DFT results

According to GGA-PBE, W2MoSi6 (Fmmm) has a cell volume per atom of 14 Å^3/atom.
At the PBE+D3(BJ) level, Hf3S3TeSe2 (C2/m) shows a cell volume per atom of 24 Å^3/atom.
Measurements on TiO2 (rutile, P42/mnm) find an electron affinity of 4 eV (single crystal, vacuum-reduced n-type, derived using Au work function 4.9 eV, Au Schottky barrier height). At the PBE+U level, the (001) facet of rutile titanium dioxide (P42/mnm) (8.8-Å-thick slab) shows an electron affinity of 3.4 eV.
At the GGA-PBEsol level, Ga2InAl2N5 (Cm) (remark: doubtful) shows a directional harmonic mean hole mass ⟨1/m_h*⟩⁻¹ of 0.800 m₀.
According to GGA-PBEsol, Pb3CdTe4 (C2/m) has a ΔE_f of -0.3 eV per atom.
According to GGA-PBE, the point defect As_Si (site 1 of 5) in Si5C (C2/m) (1 out of 20) (remark: doubtful) has a lattice parameter a of 18.72 Å, a length of lattice vector b of 3.634 Å and a relative change in volume per atom of 0.791 %.
As measured, CdZnSe2 (alloy, F-43m) has a band gap of 2.1 eV (experimental value quoted from Adachi's 2009 compilation). According to r²SCAN, CdZnSe2 (P-4m2) has a calculated energy gap of 1.2 eV.
According to GGA-PBE, the point defect Pb_Al (site 2 of 2) in In2AlN3 (P3m1) (1 out of 6) (remark: doubtful: the moment doesn't fit the electron count, so bands are partly filled on this k-mesh) has a total spin moment m_s of the cell of 0.875 μ_B and a max. atomic spin moment m_s of 0.199 μ_B.
At the r2SCAN+rVV10 level, Li2NbBiO6 (R3) shows a cell volume per atom of 12 Å^3/atom.
According to GGA-PBEsol, Be4SeS3 (P-43m) has a static ε_r of 7.
In experiments on SnS2 (P-3m1), the ionisation energy is 6.54 eV. According to GGA-PBE, the (110) facet of tin disulfide (SnS2) (I-42d) (10.2-Å-thick slab) has an IP of 6.5 eV.
In experiments on RuSb2 (Pnnm), the volume is 21.05 Å³/atom (diffraction). At the GGA-PBE level, marcasite-type ruthenium diantimonide shows a cell volume per atom of 22 Å^3/atom.
At the PET-MAD-S 1.6 (machine-learned potential) level, Hf2Zr2C3N (R-3m) shows a lowest zone-centre optic mode frequency (negative when imaginary) of 80.47 cm⁻¹.
At the RPBE level, Ag substituting for Ir in Ti3IrSi4 (Pm) (1 in 4) shows a density of states within about 0.4 eV of the Fermi energy of 0.539 states/eV per atom.
At the revPBE+D3(BJ) level, the (11-20) facet of InGaN2 (P3m1) (6.7-Å-thick slab) shows an electron affinity of 4.3 eV.
At the LAK level, GeSi2 (C2/m) shows a calculated widest band gap in the vicinity of the Fermi level of 0.983 eV and a calculated E_LUMO − E_HOMO of 0.983 eV.